[LDA] CClN (P4/nmm): lowest optical phonon at the zone centre (negative if imaginary) = 85.37 cm⁻¹
[SevenNet-l3i5+D3(BJ) (machine-learned potential)] HfSn4Se10 (P-3m1), (0001) plane strained biaxially by +1.5%: volume = 26 Å³/atom
[non-SCC DFTB (tight binding)] SiO2 (I4_1/amd), uniaxial strain ε = +1% along [100]: volume = 19 Å³/atom [experiment: unstrained SiO2 (P3121): volume = 12.62 Å³/atom (diffraction)]
[rMS-RPBEl] Mg2Ti4CN (P-3m1), uniaxial strain ε = -1% along [0001]: volume = 15 Å³/atom